## Sn4S5Se3 (space group R3m)
PET-OMat-S (machine-learned potential) results
cell volume per atom: 25.6 Å³/atom

## Pt2Ni3 (space group C2/m)
PET-OMat-S (machine-learned potential) results
cell volume per atom: 12.9 Å³/atom

## Mg3CuO4 (space group Pm-3m)
MACE-MPA-0 (machine-learned potential) results
cell volume per atom: 9.6 Å³/atom

## ScNbB2 (space group Pmn21)
PET-MAD-S 1.6 (machine-learned potential) results
cell volume per atom: 12.1 Å³/atom

## CaO
DFT-PBEsol results
cell volume per atom: 13.6 Å³/atom
experiment: volume = 13.92 Å³/atom (298 K, diffraction)

## ZrGeSb (space group P4/nmm)
MACE-MPA-0 (machine-learned potential) results
cell volume per atom: 20.9 Å³/atom

## MgZn2O3 (space group Imm2)
SevenNet-0 (machine-learned potential) results
cell volume per atom: 12.4 Å³/atom

## ordered GaTe0.5Se0.5 (space group P3m1)
DFT (LDA) results
cell volume per atom: 26.0 Å³/atom

## D022 TiAl3
DFT-PBEsol results
cell volume per atom: 15.5 Å³/atom

## Tl3AsSe4 (space group I-43m)
PET-OMat-S (machine-learned potential) results
cell volume per atom: 32.4 Å³/atom

## RhCo4 (space group Immm)
MACE-MPA-0 (machine-learned potential) results
cell volume per atom: 11.8 Å³/atom

## B4AlSb3As2 (space group Imm2)
DFT-PBE results
cell volume per atom: 18.5 Å³/atom

## ScNi6C2TeS (space group Pm)
DFT-PBEsol results
cell volume per atom: 13.2 Å³/atom

## Sc2Ge2Se2S3 (space group P3m1)
rev-vdW-DF2 results
cell volume per atom: 21.7 Å³/atom

## AlGaSb2 (space group P3m1)
DFT-PBEsol results
cell volume per atom: 28.8 Å³/atom

## ordered ZnSe0.8Te0.2 (space group I-4m2)
DFT-PBEsol results
cell volume per atom: 23.4 Å³/atom